Simulation summary

Sn2PI in Pmc21, orthorhombic, -1.5% biaxial strain in the (100) plane by LDA → density of states at the Fermi level 0.244 states/eV per atom
dhcp aluminium in P63/mmc, hexagonal by LDA (remark: doubtful) → density of states at the Fermi level 0.399 states/eV per atom, mean Fermi velocity 11.79 10⁵ m/s
MoReS4 in P-6m2, hexagonal by r2SCAN+rVV10 → density of states at the Fermi level 0.869 states/eV per atom
Cu5CoSn2 in Pmm2 by PBEsol → density of states at the Fermi level 0.563 states/eV per atom
CuGaTi2S6 in P4/mmm by LDA (remark: doubtful) → density of states at the Fermi level 0.433 states/eV per atom
Ge2Sb2O5 in P-3m1, trigonal by rVV10 → density of states at the Fermi level 0.094 states/eV per atom
Pd2Ag3Cu2Ga in Pmmm, orthorhombic by PBEsol → density of states at the Fermi level 0.224 states/eV per atom
FeCoPtNi in Pmmm, orthorhombic by PW91 → density of states at the Fermi level 0.647 states/eV per atom, mean Fermi velocity 3.997 10⁵ m/s, spin polarisation near the Fermi level -23.20 %, largest spin moment on one atom 2.838 μB
CuZnH3 in Pm-3m by PBEsol → density of states at the Fermi level 0.226 states/eV per atom
T′-Nd2CuO4 in I4/mmm, -3% biaxial strain in the (001) plane by r2SCAN → density of states at the Fermi level 1.615 states/eV per atom, spin polarisation near the Fermi level 95.11 %, largest spin moment on one atom 2.819 μB; vs observed: Nd2CuO4 (I4/mmm): ordered moment 1.3 μB (for Nd, roughly, at 0.4 K, by neutron scattering, on a single crystal)
Ti2S3O in Amm2, orthorhombic, +0.8% uniaxial strain along [010] by r2SCAN → density of states at the Fermi level 0.064 states/eV per atom
LaYPt4Ga4 in P4mm, at 4 GPa by r2SCAN (remark: doubtful) → density of states at the Fermi level 0.551 states/eV per atom
TaZn2 in Fd-3m by LDA (VWN) → density of states at the Fermi level 0.387 states/eV per atom
HfMoN2 in P-3m1, trigonal by PW91 → density of states at the Fermi level 0.243 states/eV per atom, mean Fermi velocity 3.901 10⁵ m/s
TaMoS4 in P-6m2, hexagonal, at 0.5 GPa by rev-vdW-DF2 → density of states at the Fermi level 0.420 states/eV per atom
MoReSe4 in P-6m2 by rVV10 → density of states at the Fermi level 0.559 states/eV per atom, spin polarisation near the Fermi level 29.37 %, largest spin moment on one atom 0.536 μB
CuZnAlAs2 in Pmmm, orthorhombic by PBE → density of states at the Fermi level 0.452 states/eV per atom
WC-type MoN in P-6m2 by AM05 → density of states at the Fermi level 0.542 states/eV per atom, mean Fermi velocity 6.360 10⁵ m/s
ReTe2 (rhenium ditelluride) in P63/mmc, hexagonal by SCAN → density of states at the Fermi level 0.720 states/eV per atom
ordered MnGa0.6Al0.4 in C2/m, monoclinic by r2SCAN → density of states at the Fermi level 0.473 states/eV per atom, spin polarisation near the Fermi level -35.33 %, largest spin moment on one atom 2.910 μB
ZrTaC2 in R-3m, rhombohedral by LDA → density of states at the Fermi level 0.291 states/eV per atom, mean Fermi velocity 7.688 10⁵ m/s
NiS (nickel sulphide) in Fm-3m, cubic, -1% biaxial strain in the (001) plane by PBEsol (remark: doubtful: the result may have an error that comes from the set-up or the analysis) → density of states at the Fermi level 0.627 states/eV per atom
La2TiAlS6 in P4/mmm by PBEsol → density of states at the Fermi level 0.432 states/eV per atom
Fe3NiN in Pm-3m by BLYP → density of states at the Fermi level 0.911 states/eV per atom, spin polarisation near the Fermi level -57.19 %, largest spin moment on one atom 2.292 μB